With r²SCAN+U, we obtain for Ni₄O₅ (nickel oxide) [C2/m, no. 12] (remark: the magnetic order is undecided) a maximum on-site magnetic moment of 1.88 μ_B, a J_s of 0.00 T, an abs((N_↑ − N_↓)/(N_↑ + N_↓)) at E_F of 100 % and an E(lowest non-FM order) − E(FM) of -89.8 meV per magnetic atom.

With r2SCAN, we obtain for NaRa2OsO6 [R-3m] a maximum on-site magnetic moment of 0.47 μ_B, a J_s of 0.08 T, an abs((N_↑ − N_↓)/(N_↑ + N_↓)) at E_F of 100 % and an E(lowest non-FM order) − E(FM) of 21 meV per magnetic atom.

With r2SCAN, we obtain for MgMnMoO₄ (magnesium manganese molybdenum oxide) [Imm2, no. 44] a maximum on-site magnetic moment of 3.95 μ_B, a J_s of 0.00 T and an E(lowest non-FM order) − E(FM) of -21.7 meV per magnetic atom.

Calculations on RbNiCrF₆ (rubidium nickel chromium fluoride) [P4₂/mmc, no. 131] with r2SCAN yield a maximum on-site magnetic moment of 2.45 μ_B, a J_s of 0.47 T and an E(lowest non-FM order) − E(FM) of 6 meV per magnetic atom.

Calculations on intermetallic Ni₆CuAl [P4/mmm, no. 123] with r2SCAN yield a maximum on-site magnetic moment of 0.62 μ_B, a J_s of 0.39 T, an abs((N_↑ − N_↓)/(N_↑ + N_↓)) at E_F of 50 % and an E(lowest non-FM order) − E(FM) of 43 meV per magnetic atom.

Calculations on Fe₄Pd₃H₃ (iron palladium hydride) [R3, no. 146] with r2SCAN yield a maximum on-site magnetic moment of 2.95 μ_B, a J_s of 1.42 T, an abs((N_↑ − N_↓)/(N_↑ + N_↓)) at E_F of 63 % and an E(lowest non-FM order) − E(FM) of 33 meV per magnetic atom.

With r²SCAN+U, we obtain for Mg₄Mn₂TiO₈ (magnesium manganese titanium oxide) [I4/mmm, no. 139] a maximum on-site magnetic moment of 4.17 μ_B, a J_s of 0.00 T and an E(lowest non-FM order) − E(FM) of -63.1 meV per magnetic atom.

With r²SCAN+U, we obtain for Y₂MnFeO₆ (yttrium manganese iron oxide) [P31m, no. 157] (remark: the magnetic order is undecided) a maximum on-site magnetic moment of 3.87 μ_B, a J_s of 0.03 T and an E(lowest non-FM order) − E(FM) of -73 meV per magnetic atom.

With r²SCAN+U, we obtain for CuCrO₃ (copper chromium oxide) [Pnma, no. 62] a maximum on-site magnetic moment of 2.12 μ_B, a J_s of 0.25 T and an abs((N_↑ − N_↓)/(N_↑ + N_↓)) at E_F of 100 %.

With r2SCAN, we obtain for CrFeCoSi (chromium iron cobalt silicide) [F4̄3m, no. 216] a maximum on-site magnetic moment of 1.75 μ_B, a J_s of 0.81 T, an abs((N_↑ − N_↓)/(N_↑ + N_↓)) at E_F of 100 % and an E(lowest non-FM order) − E(FM) of 21 meV per magnetic atom. In the lab, CrFeCoSi (alloy, Fm-3m) shows a saturation moment per atom of 0.705 μB (saturation magnetization).

With r2SCAN, we obtain for CuFeTeS [I212121] a maximum on-site magnetic moment of 3.30 μ_B, a J_s of 0.00 T and an E(lowest non-FM order) − E(FM) of -282.6 meV per magnetic atom.

With r²SCAN+rVV10, we obtain for CuCoTe₄ (copper cobalt telluride) [P2₁/c, no. 14] (remark: the magnetic order is undecided) a maximum on-site magnetic moment of 0.48 μ_B, a J_s of 0.02 T, an abs((N_↑ − N_↓)/(N_↑ + N_↓)) at E_F of 34 % and an E(lowest non-FM order) − E(FM) of 5 meV per magnetic atom.

Calculations on Cs₆Fe₄O₇Se₂ [P3̄m1, no. 164] with r²SCAN+rVV10 yield a maximum on-site magnetic moment of 3.42 μ_B, a J_s of 0.00 T and an E(lowest non-FM order) − E(FM) of -485 meV per magnetic atom.

Calculations on CsCaCo2O6 [Fm-3m] with r2SCAN yield a maximum on-site magnetic moment of 2.24 μ_B, a J_s of 0.72 T, an abs((N_↑ − N_↓)/(N_↑ + N_↓)) at E_F of 56 % and an E(lowest non-FM order) − E(FM) of 21 meV per magnetic atom.

Calculations on Cs₂NiGaO₄ (cesium nickel gallium oxide) [I4̄, no. 82] with r²SCAN+U yield a maximum on-site magnetic moment of 1.94 μ_B, a J_s of 0.00 T and an E(lowest non-FM order) − E(FM) of -6 meV per magnetic atom.

With PBE, we obtain for Ba₂EuI₄Br₂ [P1̄, no. 2] a maximum on-site magnetic moment of 6.88 μ_B, a J_s of 0.17 T and an E(lowest non-FM order) − E(FM) of 0.0 meV per magnetic atom.

With r²SCAN+U, we obtain for Mn₂F₅ (manganese fluoride) [P1̄, no. 2] a maximum on-site magnetic moment of 4.11 μ_B, a J_s of 0.00 T and an E(lowest non-FM order) − E(FM) of -6 meV per magnetic atom.

With r2SCAN, we obtain for EuBeGe (europium beryllium germanide) [P6₃/mmc, no. 194] a maximum on-site magnetic moment of 6.75 μ_B, a J_s of 1.35 T, an abs((N_↑ − N_↓)/(N_↑ + N_↓)) at E_F of 93 % and an E(lowest non-FM order) − E(FM) of 33 meV per magnetic atom.

With r2SCAN, we obtain for intermetallic TiCo₇ [Fm3̄m, no. 225] a maximum on-site magnetic moment of 2.05 μ_B, a J_s of 1.36 T, an abs((N_↑ − N_↓)/(N_↑ + N_↓)) at E_F of 71 % and an E(lowest non-FM order) − E(FM) of 123 meV per magnetic atom.

With r2SCAN, we obtain for Ca₂YRuO₆ (calcium yttrium ruthenium oxide) [P1, no. 1] a maximum on-site magnetic moment of 1.58 μ_B, a J_s of 0.00 T and an E(lowest non-FM order) − E(FM) of -19 meV per magnetic atom.

With r²SCAN+U+rVV10, we obtain for Mo₃Cl₇ (molybdenum chloride) [C2/m, no. 12] a maximum on-site magnetic moment of 2.62 μ_B, a J_s of 0.00 T and an E(lowest non-FM order) − E(FM) of -115 meV per magnetic atom.

With r²SCAN+rVV10, we obtain for CsTiI₃ (cesium titanium iodide) [P6₃/mmc, no. 194] a maximum on-site magnetic moment of 1.55 μ_B and a J_s of 0.00 T.

Calculations on orthorhombic nickel orthoarsenate with r²SCAN+U (remark: the magnetic order is undecided) yield a maximum on-site magnetic moment of 1.71 μ_B, a J_s of 0.00 T and an E(lowest non-FM order) − E(FM) of -5 meV per magnetic atom.

With r²SCAN+U, we obtain for Fe₃VO₆ (iron vanadium oxide) [P1̄, no. 2] a maximum on-site magnetic moment of 3.91 μ_B, a J_s of 0.00 T and an E(lowest non-FM order) − E(FM) of -195.9 meV per magnetic atom.

With r2SCAN, we obtain for TiVF₆ (titanium vanadium fluoride) [Fm3̄m, no. 225] a maximum on-site magnetic moment of 1.99 μ_B, a J_s of 0.00 T and an E(lowest non-FM order) − E(FM) of -2 meV per magnetic atom.

Calculations on K3RuO4 [P-1] with r2SCAN yield a maximum on-site magnetic moment of 0.47 μ_B, a J_s of 0.00 T and an E(lowest non-FM order) − E(FM) of -1.4 meV per magnetic atom.

Calculations on W₂Ni₃As (tungsten nickel arsenide) [P6₃/mmc, no. 194] with r2SCAN yield a maximum on-site magnetic moment of 0.40 μ_B, a J_s of 0.20 T, an abs((N_↑ − N_↓)/(N_↑ + N_↓)) at E_F of 46 % and an E(lowest non-FM order) − E(FM) of 1 meV per magnetic atom.

Calculations on KSrNbTcO₆ [P4/nmm, no. 129] with r2SCAN yield a maximum on-site magnetic moment of 1.53 μ_B, a J_s of 0.00 T and an E(lowest non-FM order) − E(FM) of -132 meV per magnetic atom.

Calculations on NaV₂O₃ (sodium vanadium oxide) [Cmc2₁, no. 36] with r²SCAN+U yield a maximum on-site magnetic moment of 1.81 μ_B, a J_s of 0.00 T, an abs((N_↑ − N_↓)/(N_↑ + N_↓)) at E_F of 0.0 % and an E(lowest non-FM order) − E(FM) of -118 meV per magnetic atom.

Calculations on Cu4Sc5O10 [C2/m] with PBE yield a maximum on-site magnetic moment of 0.19 μ_B, a J_s of 0.04 T, an abs((N_↑ − N_↓)/(N_↑ + N_↓)) at E_F of 98 % and an E(lowest non-FM order) − E(FM) of 3 meV per magnetic atom.

With r²SCAN+U, we obtain for Bi₂AlCrO₆ (bismuth aluminum chromium oxide) [P2₁/c, no. 14] a maximum on-site magnetic moment of 2.43 μ_B, a J_s of 0.00 T and an E(lowest non-FM order) − E(FM) of -1 meV per magnetic atom.

With PBE, we obtain for CoPt2 [I4/mcm] a maximum on-site magnetic moment of 2.01 μ_B, a J_s of 0.74 T, an abs((N_↑ − N_↓)/(N_↑ + N_↓)) at E_F of 68 % and an E(lowest non-FM order) − E(FM) of 37 meV per magnetic atom.